Calculated properties

lead tin selenide PbSn2Se3 (space group C2/m) by PET-OMAD-S (machine-learned potential) → volume 27.0 Å³ per atom
intermetallic TiNb2Mo5 (space group I4/mmm) by WC → volume 15.9 Å³ per atom
magnesium yttrium oxide MgY2O4 (space group Cmce) by HSE → volume 12.2 Å³ per atom
strontium magnesium fluoride (SrMgF4) (space group I41/a) by GGA-PBEsol → volume 14.0 Å³ per atom [observed: SrMgF4 (P21): volume 13.31 Å³/atom (298 K, diffraction)]
intermetallic V2AgCu (space group P4mm) by GGA-PBEsol → volume 13.7 Å³ per atom
intermetallic Sc2IrGa (space group Fm-3m) by r²SCAN → volume 17.6 Å³ per atom
Nb3Au2 (space group I4/mmm), +1.5% uniaxial strain along [100] by OFR2 → volume 17.4 Å³ per atom [observed: unstrained Nb3Au2 (I4/mmm): volume 17.34 Å³/atom (diffraction)]
CaO2 (space group Immm), -1.5% biaxial strain in the (100) plane by LDA → volume 11.8 Å³ per atom